According to r2SCAN+rVV10, the (211) surface plane of BaSrSi [#216] (remark: may be polar) has an E_surf of 0.71 J/m2.
At the evGW0 from r2SCAN level, SbAsSe3 [#160] shows an evGW0 direct band gap of 0.67 eV.
At the G₀W₀@r2SCAN level, molybdic anhydride [#176] (start: r²SCAN) shows a minimum direct band gap Eg (G0W0 on r2SCAN) of 5.14 eV and an energy difference between the lowest direct and fundamental quasiparticle gaps (G₀W₀, r²SCAN starting point) of 0.11 eV. When MoO3 (orthorhombic alpha-MoO3, Pnma) is measured, the smallest direct gap is 3.2 eV (nanostructure, diffuse reflectance spectroscopy).
According to r2SCAN, the (311) surface of BeAl2O4 [Fd-3m] (remark: may be polar) has an E_surf of 2.00 J/m2.